Mn3Ga2Al (space group Cmmm)
functional: PET-OMat-S (machine-learned potential)
mean atomic volume: 13.3 Å^3/atom

orthorhombic Ti2Ir3Pt3 (space group Pmmm, No. 47), neutral Ir-on-Pt antisite (Ir(Pt)) (next to 6 Ir, 2 Pt and 4 Ti), 32-atom cell, from the pure elements
functional: r²SCAN
energy of formation: 0.02 eV

hexagonal Sc10Ga3Bi3 (space group P-62m, No. 189), neutral Bi-on-Ga antisite (Bi(Ga)), 32-atom cell, from the pure elements
functional: r2SCAN+SOC
remark: doubtful: it includes the strain energy of another functional's geometry
energy of formation: -0.16 eV

monoclinic ZrTiNb2I12 (space group C2/m, No. 12)
functional: rev-vdW-DF2
magnetic moment: 0.01 μB/atom

monoclinic Bi2AsS2 (space group C2/m, No. 12), (0 1 0) face, 6.1 Å film
functional: HISS
remark: doubtful: it includes the strain energy of another functional's geometry
surface formation energy: 0.57 J/m^2

hexagonal ZrSe2 (space group P63mc, No. 186)
functional: HSE12
conduction-band effective mass: 0.56 mₑ

orthorhombic Ti2Ta2Pt4Al5Cu3 (space group Fmm2, No. 42)
functional: r²SCAN
enthalpy of formation: -0.50 eV atom⁻¹

trigonal PtCu2 (space group P-3m1, No. 164), (10-10) face, 6.9 Å film
functional: r2SCAN+D3(BJ)-ATM+SOC
vacuum work function: 4.99 eV

orthorhombic InGa3N4 (space group Pmm2, No. 25)
functional: GW (G0W0@r2SCAN)
calculated widest band gap in the vicinity of the Fermi level: 1.882 eV
calculated ε(lowest unoccupied) − ε(highest occupied): 1.882 eV
experimental value: In0.25Ga0.75N (alloy, wurtzite, P63mc): band gap = 2.71 eV (film, spectroscopic ellipsometry)

trigonal CaMg2S3 (space group P-3m1, No. 164)
functional: HSE
conduction-band effective mass: 0.45 mₑ

cubic Ta4GaTe4Se4 (space group F-43m, No. 216), substitutional Pb on the Ga site (Pb(Ga)), 1 in 4
functional: r²SCAN
electronic density of states near the Fermi level (within about 0.4 eV): 0.591 states/eV per atom

tetragonal Pu2BiSb (space group P4/mmm, No. 123)
functional: PBEsol+SOC
electronic density of states near the Fermi level (within about 0.4 eV): 2.743 states/eV per atom
maximum site-projected spin moment: 4.675 μB
maximum magnitude of the site-projected orbital moment: 3.009 μB
mixing enthalpy with respect to Fm-3m PuBi and Fm-3m PuSb: 6.729 meV/atom

rhombohedral V4Mo (space group R-3m, No. 166), (0001) face, 13.0 Å film
functional: PET-MAD-S 1.6 (machine-learned potential)
surface formation energy: 3.28 J/m^2

trigonal Hg3Zn5S6Se2 (space group P3m1, No. 156), substitutional Au on the Hg site (Au(Hg)) (site 3 of 3), 1 in 9
functional: r²SCAN
ΔE_sub: 0.74 eV

hexagonal LaAuGe (space group P-6m2, No. 187), substitutional As on the Ge site (As(Ge)), 1 in 12
functional: GGA-PBEsol
ΔE_sub: -0.62 eV

trigonal Nb2CSe2 (space group P-3m1, No. 164), isolated sheet, 1 layer
functional: GAM
electronic density of states near the Fermi level (within about 0.2 eV): 0.197 states/eV per atom